Computed values

## tetragonal Ga2 S4 Zn1 (space group P-42m)
DFT (r2SCAN) results
calculated band-gap energy: 2.54 eV

## Na3Ag2AuF6 (space group C2/m), -0.8% biaxial strain in the (001) plane
r2SCAN+D3(BJ)-ATM results
average high-frequency dielectric constant: 3.255
long-wavelength index of refraction (isotropic average): 1.804

## tetragonal C1 Ti1 V1 (space group P4/nmm)
SOGGA results
mean atomic volume: 11.3 Å³ per atom

## tetragonal Ag2 B1 Ga1 Se4 (space group I-4)
DFT (r2SCAN) results
highest Gamma-point phonon wavenumber of the calculated cell: 535.9 cm^-1

## tetragonal As1 Ba4 I1 Te2 (space group I4/mmm)
DFT-PBEsol results
bulk modulus K: 30 GPa

## orthorhombic Br3 Cl1 V1 (space group Pmn21), at 3 GPa
rVV10 results
mean atomic volume: 26.8 Å³ per atom

## tetragonal Al2 Te5 (space group I4/m)
DFT-PBEsol results
εs: 21.5

## orthorhombic ordered GaAs0.8Sb0.2 (space group Imm2)
DFT-PBEsol results
Debye temperature (elastic): 312.9 K

## monoclinic Co1 Pt1 Si2 (space group P21)
MACE-MPA-0 (machine-learned potential) results
lowest zone-center optical phonon frequency (negative if imaginary): 80.03 cm^-1

## MgCdZnO3 (space group P3m1)
PET-MAD-S 1.6 (machine-learned potential) results
elastic constant C44: 20.48 GPa
ν_VRH: 0.389
longitudinal wave speed cL in a polycrystal: 5.503 km s⁻¹
polycrystalline transverse sound velocity: 2.345 km s⁻¹
Debye temperature (elastic): 334.1 K

## 2H-CuAlO2 (space group P63/mmc)
SCAN results
mean atomic volume: 9.9 Å³ per atom
measured: volume 9.99 Å³/atom (diffraction)

## CaGa3Al4 (space group P4/mmm)
hybrid DFT (HSE06) results
electronic density of states near the Fermi level (within about 0.2 eV): 0.249 states/eV per atom

## monoclinic Ca2 Cl3 N3 Sr3 Zn1 (space group Cm)
hybrid DFT (HSE06) results
remark: doubtful: it includes the strain energy of another functional's geometry
mixing energy relative to SrCaNCl and SrZnNCl in the R3m structure: -52.21 meV/atom

## orthorhombic Ca2 Ga4 Sr1 (space group Immm)
hybrid DFT (HSE06) results
mean atomic volume: 26.6 Å³ per atom

## monoclinic ordered GaSbSe0.5S0.5Te2 (space group P2/m)
r2SCAN+D3(BJ) results
mean atomic volume: 27.7 Å³ per atom

## NiY2SiO6 (space group R-3)
DFT-PBEsol results
largest local magnetic moment (spin contribution): 1.564 Bohr magnetons